Simulation summary

GW (G₀W₀@r2SCAN) run on Al2Ga3N5 (space group No. 44) finished: calculated band gap Eg = 3.97 eV; vs experiment: Al0.4Ga0.6N (alloy, wurtzite, P63mc): band gap 4.22 eV (film, 295 K, optical transmission)